Simulation summary

MgZn2S3 [Imm2], (010) surface, 11.6 Å film
functional: DFT-HSE06
calculated minimum direct band gap: 3.796 eV

TiCoSi [No. 12]
functional: DFT-r2SCAN
atomic volume: 14.3 Å^3/atom

(100) ZnP2 surface [No. 33], film thickness 18.4 Å
functional: PBEsol+D3(BJ)
surface energy γ: 0.94 J m⁻²

(100) TaRuCo2 surface [No. 139], film thickness 9.2 Å
functional: DFT-PBEsol
surface energy γ: 3.27 J m⁻²

(11-20) ordered In0.5Ga0.5P surface [No. 166], film thickness 6.0 Å
functional: DFT-r2SCAN
conduction band minimum below the vacuum level: 4.72 eV

(110) BaCa2Mg surface [No. 99], film thickness 5.8 Å
functional: DFT-HSE06
vacuum work function: 2.60 eV

Li2PbGeS3Se [No. 8]
functional: DFT-PBEsol
lattice parameter a: 7.775 Å
lattice parameter b: 9.182 Å
c lattice constant: 6.059 Å
mass density: 4.641 g/cm3
average nearest-neighbour interatomic distance: 2.380 Å
β (conventional cell): 129.1 degrees

(110) Ca2GaSi surface [No. 38], film thickness 8.9 Å
functional: DFT (LDA)
remark: doubtful: it includes the strain energy of another functional's geometry
surface energy γ: 0.95 J m⁻²

In5GaSb6 [No. 1], Sn_{In} (site 2 of 3), 1 of 15 replaced
functional: DFT-r2SCAN
remark: doubtful: it includes the strain energy of another functional's geometry
ΔE_sub: 0.91 eV

(110) Ta2VW3 surface [No. 123], film thickness 4.5 Å
functional: DFT-HSE06
vacuum work function: 4.77 eV

ScCoNiGe2 [I-4m2], (100) surface, 3.8 Å film
functional: DFT-HSE06
remark: doubtful
vacuum work function: 4.20 eV

Y2Rh3Si [No. 194]
functional: optB88-vdW
N(E) within ~0.4 eV of EF: 0.520 states/eV per atom

YAg2Si2 [No. 139], Ti_{Y}, 1 of 5 replaced
functional: DFT-PBEsol
ΔE_sub: 2.56 eV

SnSbTe3 [No. 11]
functional: DFT (LDA)
remark: doubtful: it includes the strain energy of another functional's geometry
E_f: -0.14 eV per atom

MgRh4Zn2Ge [No. 123], neutral Vac_{Ge}, 32-site supercell, all Δμ = 0 relative to the elemental phases
functional: DFT-r2SCAN
defect formation energy: 3.90 eV

Cd2ZnSe3 [No. 156], Ga_{Cd} (site 2 of 2), 1 of 8 replaced
functional: DFT-HSE06
calculated widest DOS gap near the Fermi level EF: 1.345 eV
calculated E_LUMO − E_HOMO: 0.000 eV
experiment: undoped Cd2ZnSe3 (alloy, P63mc): band gap = 1.99 eV (295 K, photoluminescence)